Calculated properties

r2SCAN meta-GGA gives Zn3InAlO6 (R3m) (biaxial ε_∥ = -1%, (0001) plane) a volume of 11.3 Å3/atom.
PET-MAD-S 1.6 (machine-learned potential) gives TiVMoSi6 (P2) a volume of 13.1 Å3/atom.
DFT (PBEsol) gives Ba2LaCu3O7 (Pmmm) a volume of 13.6 Å3/atom.
DFT (PBE) gives Ho3Co3As2P (I4_1md) a volume of 17.7 Å3/atom.
PET-OMAD-S (machine-learned potential) gives Sn2Si3Ge5 (R3m) (+0.75% uniaxial strain along [0001]) a volume of 24.1 Å3/atom.
DFT (PBEsol) predicts that YSc2N3 (Cmcm) has a volume of 12.3 Å3/atom.
When unstrained Li2AgBi (F-43m) is measured, the volume is 19.10 Å³/atom (diffraction). DFT (PBEsol) predicts that Li2AgBi (F-43m) (under uniaxial strain of +1% in the [001] direction) has a volume of 19.0 Å3/atom.
Experiment gives BaPbO3 (Imma) a volume of 15.44 Å³/atom (diffraction). PET-OMat-S+D3(BJ) (machine-learned potential) predicts that orthorhombic BaPbO3 has a volume of 16.1 Å3/atom.
PET-OMat-S (machine-learned potential) predicts that CrNiSe2 (P-3m1) (+1.6% uniaxial strain along [1-100]) has a volume of 16.8 Å3/atom.
DFT (PBE) gives TiN2S6 (Fdd2) a volume of 31.7 Å3/atom.
PET-MAD-S 1.6 (machine-learned potential) gives Ca2AsCl (P3m1) a volume of 29.9 Å3/atom.
PBE+U gives LaCrSi2O7 (Cmme) a volume of 11.7 Å3/atom.
Experiment gives TiO2 (P42/mnm) a volume of 10.38 Å³/atom (diffraction). DFT (PBE) gives rutile TiO2 (P42/mnm) a volume of 10.7 Å3/atom.
In the lab, BaMg2Bi2 (P-3m1) shows a volume of 33.63 Å³/atom (diffraction). DFT (PBE) gives BaMg2Bi2 (P-3m1) a volume of 34.9 Å3/atom.
r2SCAN+D3(BJ) gives InGa3Se4 (Cm) (biaxial ε_∥ = +1.6%, (100) plane) a volume of 26.3 Å3/atom.
DFT (PBE) predicts that Fe5CoSe6 (P-3m1) (+0.75% uniaxial strain along [11-20]) has a volume of 15.9 Å3/atom.
When Ta (Im-3m) is measured, the volume is 18.01 Å³/atom (diffraction). EAM (force field) predicts that bcc Ta has a volume of 18.0 Å3/atom.
MACE-MPA-0 (machine-learned potential) predicts that Co3Ni5B4 (Amm2) (at 2 GPa) has a volume of 8.7 Å3/atom.
SevenNet-0 (machine-learned potential) gives Mg3N (P6_322) a volume of 15.9 Å3/atom.
MACE-MPA-0 (machine-learned potential) gives Cd5ZnS6 (C2/m) a volume of 20.7 Å3/atom.
DFT-LDA gives SiGe (Ama2) (under uniaxial strain of +1.6% in the [100] direction) a volume of 21.3 Å3/atom.
DFT (PBEsol) gives ZrTi3O8 (Cm) (biaxial ε_∥ = +3%, (010) plane) a volume of 12.5 Å3/atom.
rev-vdW-DF2 gives SbBN2 (P-3m1) a volume of 14.1 Å3/atom.
Measurements on NbTe2 (C2/m) find a volume of 26.20 Å³/atom (diffraction). rev-vdW-DF2 predicts that NbTe2 (R3m) has a volume of 26.5 Å3/atom.